Calculated properties

[r²SCAN+rVV10] C9H11AlO2S (space group P-1): volume = 10 Å³/atom; vs measured: volume = 11.04 Å³/atom (163 K, diffraction)
[r²SCAN+rVV10] Rb2ZnSiTe4 (space group I-42m): volume = 33 Å³/atom
[r²SCAN+U+rVV10] Cu3PdBr8 (space group C2/m): volume = 26 Å³/atom
[r²SCAN+rVV10] AgAl2Te3Br (space group Cm): volume = 32 Å³/atom
[DFT-r2SCAN] ordered NaGa0.5Al0.5O2 (space group I-4): volume = 12 Å³/atom
[DFT-r2SCAN] La3Sc7Ir4 (space group C2/m): volume = 23 Å³/atom
[r²SCAN+rVV10] ordered KSn0.5Ge0.5Cl3 (space group R3): volume = 31 Å³/atom
[DFT-r2SCAN] Cu2CdSiTe2S2 (space group Fmm2): volume = 23 Å³/atom
[DFT-r2SCAN] Sr2PtZrO6 (space group Fm-3m): volume = 13 Å³/atom
[DFT-r2SCAN] K3InF4 (space group Pmn21): volume = 20 Å³/atom
[r²SCAN+rVV10] Tl3Re2OBr10 (space group I4/mmm): volume = 30 Å³/atom
[DFT-r2SCAN] MgSc6S8 (space group Fm-3m): volume = 19 Å³/atom
[DFT-r2SCAN] ZrNiIn (space group P-62m): volume = 18 Å³/atom
[DFT-r2SCAN] Ni21Zn2B6 (space group Fm-3m): volume = 10 Å³/atom
[DFT-r2SCAN] Ce5Mg8Ge8 (space group C2/m): volume = 24 Å³/atom
[r²SCAN+U] Fe2PdO5 (space group C2/c): volume = 11 Å³/atom